Computed values

Li10N3Br (space group P-6m2, #187) by r2SCAN (remark: has imaginary modes) -> electronic permittivity 4.48, refractive index 2.12, birefringence 0.024, reflectance below the gap 0.128, electronic polarisability 23.2 Å³ per formula unit, highest polar longitudinal frequency 749 cm-1
luzonite Ga3AlAs4 (space group P-43m, #215) by HSE06 -> electronic permittivity 10.1, refractive index 3.18, birefringence 0.000, reflectance below the gap 0.272, electronic polarisability 32.8 Å³ per formula unit
MoSe2 (space group P-6m2, #187) by HSE06 -> electronic permittivity 11.9, refractive index 3.46, birefringence 1.533, reflectance below the gap 0.304, electronic polarisability 12.0 Å³ per formula unit; vs expt.: MoSe2 (2H, P63/mmc): electronic permittivity = 17.1 (in the basal plane, infrared reflectivity); MoSe2 (P63/mmc): refractive index = 4.22; MoSe2 (layered, uniaxial, P63/mmc): size of the birefringence = 1.44 (at 1550 nm, optically negative, spectroscopic ellipsometry)
Mn2(AsO4)(OH) (space group Pnnm, #58) by HSE06 -> electronic permittivity 2.94, refractive index 1.71, birefringence 0.039, reflectance below the gap 0.069, electronic polarisability 11.0 Å³ per formula unit; vs expt.: refractive index = 1.715 (eveite, at 589 nm, orthorhombic crystal), size of the birefringence = 0.032 (eveite, at 589 nm)
alpha-MoO3 (space group Pnma, #62) by r2SCAN and r2SCAN+rVV10 -> electronic permittivity 5.06, ionic permittivity 10.5, refractive index 2.25, birefringence 0.368, reflectance below the gap 0.148, electronic polarisability 6.79 Å³ per formula unit; vs expt.: electronic permittivity = 5.7, refractive index = 2.3
BaMo(BO3)2 (space group P-1) by HSE06 -> electronic permittivity 3.50, refractive index 1.87, birefringence 0.228, reflectance below the gap 0.092, electronic polarisability 13.8 Å³ per formula unit
Cd8Te7Se (space group F-43m, #216) by r2SCAN and r2SCAN+rVV10 -> electronic permittivity 7.42, ionic permittivity 3.06, refractive index 2.72, birefringence 0.000, reflectance below the gap 0.214, electronic polarisability 88.0 Å³ per formula unit
Bi2GeO5 (space group Pnma, #62) by r2SCAN -> electronic permittivity 4.77, ionic permittivity 34.2, refractive index 2.18, birefringence 0.193, reflectance below the gap 0.138, electronic polarisability 16.0 Å³ per formula unit
OsCl4 (space group Cmmm, #65) by r2SCAN+rVV10 and HSE06 -> electronic permittivity 4.37, ionic permittivity 1.17, refractive index 2.09, birefringence 0.458, reflectance below the gap 0.124, electronic polarisability 14.7 Å³ per formula unit
NaCuZrS3 (space group Cmcm, #63) by HSE06 -> electronic permittivity 6.87, refractive index 2.62, birefringence 0.674, reflectance below the gap 0.200, electronic polarisability 18.6 Å³ per formula unit
NaYO2 (space group C2/c, #15) by HSE06 -> electronic permittivity 3.28, refractive index 1.81, birefringence 0.083, reflectance below the gap 0.083, electronic polarisability 5.60 Å³ per formula unit
SrBiO3 (space group C2/m, #12) by HSE06 -> electronic permittivity 6.09, refractive index 2.47, birefringence 0.093, reflectance below the gap 0.179, electronic polarisability 11.7 Å³ per formula unit
Ca2Ag2F7 (space group C2/m, #12) by HSE06 -> electronic permittivity 9.75, refractive index 3.12, birefringence 2.848, reflectance below the gap 0.265, electronic polarisability 29.1 Å³ per formula unit
Ga2V3O8 (space group C2/c) by HSE06 -> electronic permittivity 4.60, refractive index 2.14, birefringence 0.167, reflectance below the gap 0.132, electronic polarisability 18.2 Å³ per formula unit
AgSc(SeO4)2 (space group C2/m, #12) by r2SCAN -> electronic permittivity 3.23, ionic permittivity 6.34, refractive index 1.80, birefringence 0.058, reflectance below the gap 0.081, electronic polarisability 17.9 Å³ per formula unit
K2Ge(IO3)6 (space group R-3, #148) by HSE06 -> electronic permittivity 3.71, refractive index 1.93, birefringence 0.010, reflectance below the gap 0.100, electronic polarisability 46.4 Å³ per formula unit
ZnMnIn2F6 (space group Fm-3m) by r2SCAN+U and HSE06 (remark: has imaginary modes) -> electronic permittivity 3.46, refractive index 1.86, birefringence 0.000, reflectance below the gap 0.091, electronic polarisability 15.7 Å³ per formula unit, highest polar longitudinal frequency 426 cm-1
YNb3S6 (space group P63/mcm, #193) by HSE06 -> electronic permittivity 11.4, refractive index 3.38, birefringence 1.026, reflectance below the gap 0.295, electronic polarisability 37.4 Å³ per formula unit
warwickite MgGaO(BO3) by r2SCAN -> electronic permittivity 3.15, ionic permittivity 6.42, refractive index 1.78, birefringence 0.038, reflectance below the gap 0.078, electronic polarisability 6.55 Å³ per formula unit
SrNiF4 (space group P21/c, #14) by HSE06 -> electronic permittivity 2.26, refractive index 1.50, birefringence 0.029, reflectance below the gap 0.040, electronic polarisability 5.76 Å³ per formula unit
AgCrF5 (space group C2/m, #12) by r2SCAN+U and HSE06 (remark: has imaginary modes) -> electronic permittivity 2.82, refractive index 1.68, birefringence 0.297, reflectance below the gap 0.064, electronic polarisability 8.91 Å³ per formula unit, highest polar longitudinal frequency 714 cm-1
MgHfMoO6 (space group P42nm, #102) by r2SCAN (remark: has imaginary modes) -> electronic permittivity 5.37, refractive index 2.32, birefringence 0.070, reflectance below the gap 0.158, electronic polarisability 14.6 Å³ per formula unit, highest polar longitudinal frequency 850 cm-1
Rb2KInF6 (space group Fm-3m) by HSE06 -> electronic permittivity 1.97, refractive index 1.40, birefringence 0.000, reflectance below the gap 0.028, electronic polarisability 11.1 Å³ per formula unit
YScV2O8 (space group I-4m2) by HSE06 -> electronic permittivity 4.04, refractive index 2.01, birefringence 0.187, reflectance below the gap 0.113, electronic polarisability 18.1 Å³ per formula unit
BaCu3O4 (space group Cmmm, #65) by HSE06 -> electronic permittivity 4.24, refractive index 2.06, birefringence 0.479, reflectance below the gap 0.120, electronic polarisability 14.8 Å³ per formula unit
InCrTeO6 (space group P-31c, #163) by HSE06 -> electronic permittivity 4.13, refractive index 2.03, birefringence 0.170, reflectance below the gap 0.116, electronic polarisability 12.6 Å³ per formula unit
PdSb2O6 (space group P42/mnm, #136) by HSE06 -> electronic permittivity 4.78, refractive index 2.19, birefringence 0.076, reflectance below the gap 0.139, electronic polarisability 14.3 Å³ per formula unit
Na2Pd3O4 (space group Immm) by HSE06 -> electronic permittivity 5.76, refractive index 2.40, birefringence 0.596, reflectance below the gap 0.170, electronic polarisability 16.1 Å³ per formula unit
K3ReClF6 (space group P4/mbm, #127) by HSE06 -> electronic permittivity 2.15, refractive index 1.47, birefringence 0.022, reflectance below the gap 0.036, electronic polarisability 13.3 Å³ per formula unit
Sb4O5Cl2 (space group P21/c, #14) by r2SCAN and r2SCAN+rVV10 -> electronic permittivity 4.76, refractive index 2.18, birefringence 0.105, reflectance below the gap 0.138, electronic polarisability 28.3 Å³ per formula unit, highest polar longitudinal frequency 880 cm-1
CaBi2Se4 (space group R-3m) by r2SCAN and r2SCAN+rVV10 -> electronic permittivity 10.4, ionic permittivity 22.9, refractive index 3.22, birefringence 0.565, reflectance below the gap 0.277, electronic polarisability 35.8 Å³ per formula unit
La2(SeO4)3 (space group R-3c, #167) by r2SCAN -> electronic permittivity 2.42, ionic permittivity 4.14, refractive index 1.56, birefringence 0.020, reflectance below the gap 0.047, electronic polarisability 28.7 Å³ per formula unit